DFT results

PBE0 run on rutile MnF2 (space group P42/mnm) finished: Debye temperature = 398 K; vs experiment: Debye temperature 367 K (rutile, from elastic constants)
r2SCAN0 run on LaIn3 (space group Pm-3m, No. 221) finished: Debye temperature = 242 K; vs experiment: Debye temperature 168.5 K (calorimetric, from lattice specific heat above 20 K)
r2SCANh run on sperrylite (PtAs2) finished: Debye temperature = 398 K; vs experiment: Debye temperature 325 K (approximate)
B3LYP run on B2 GdRh finished: Debye temperature = 221 K; vs experiment: Debye temperature 198 K (CsCl type, polycrystal, calorimetric, heat pulse calorimetry)
r2SCAN0 run on AlAs finished: Debye temperature = 417 K; vs experiment: Debye temperature 417 K (sphalerite)
r2SCANh run on Al finished: Debye temperature = 530 K; vs experiment: Debye temperature 375 K
PBE0 run on tetragonal SrMoO4 finished: Debye temperature = 367 K; vs experiment: Debye temperature 252 K (scheelite, from elastic constants)
HSE06+D3 run on Laves phase CsBi2 finished: Debye temperature = 127 K; vs experiment: Debye temperature 123 K (single crystal, calorimetric, low-temperature specific heat)
r2SCANh run on RuIn3 (space group P42/mnm, No. 136) finished: Debye temperature = 308 K; vs experiment: Debye temperature 258 K (single crystal, calorimetric, specific heat)
HSE06+D3 run on hcp Tc finished: Debye temperature = 485 K; vs experiment: Debye temperature 411 K (A3)
B3LYP run on NdGaO3 (space group Pnma) finished: Debye temperature = 490 K; vs experiment: Debye temperature 514.2 K (77 K, from elastic constants, ultrasonic elastic constants)
B3LYP run on rutile-type NiF2 finished: Debye temperature = 463 K; vs experiment: Debye temperature 459 K (single crystal, from elastic constants)
PBE0 run on LuNiC2 (space group Amm2, No. 38) finished: Debye temperature = 511 K; vs experiment: LuNiC2 (monoclinic CDW superstructure, Cm): Debye temperature 500 K (single crystal, calorimetric, low temperature specific heat)
B3LYP run on trirutile CoSb2O6 finished: Debye temperature = 575 K
B3LYP run on skutterudite IrSb3 finished: Debye temperature = 304 K; vs experiment: Debye temperature 303 K (skutterudite)
r2SCANh run on chalcopyrite CuInS2 (space group I-42d) finished: Debye temperature = 291 K; vs experiment: Debye temperature 264 K (bulk)
HSEsol run on YAG (Y3Al5O12) (space group Ia-3d, No. 230) finished: Debye temperature = 753 K; vs experiment: Debye temperature 741 K (garnet, single crystal, from elastic constants, from measured elastic constants, Brillouin scattering)
PBE0 run on PtHg2 (space group P4/mmm, No. 123) finished: Debye temperature = 182 K; vs experiment: Debye temperature 167 K (tetragonal, 199Hg Mössbauer recoil-free fraction)
PBE0 run on A15 V3Ga (space group Pm-3n, No. 223) finished: Debye temperature = 482 K; vs experiment: Debye temperature 310 K (0 K, calorimetric, argon-quenched from 1250 °C)
HSEsol run on rhombohedral Bi2Te3 finished: Debye temperature = 157 K; vs experiment: Debye temperature 155.5 K (0 K, calorimetric, maximum-melting composition, slightly Bi-rich)
r2SCANh run on rutile-type CrO2 finished: Debye temperature = 804 K
HSEsol run on B33 ZrNi (space group Cmcm, No. 63) finished: Debye temperature = 298 K; vs experiment: Debye temperature 270 K (CrB type)
HSE06+D3 run on tetradymite-type Sb2Te2Se finished: Debye temperature = 181 K
r2SCAN0 run on rock-salt RbBr (space group Fm-3m) finished: Debye temperature = 141 K; vs experiment: Debye temperature 135 K (calorimetric)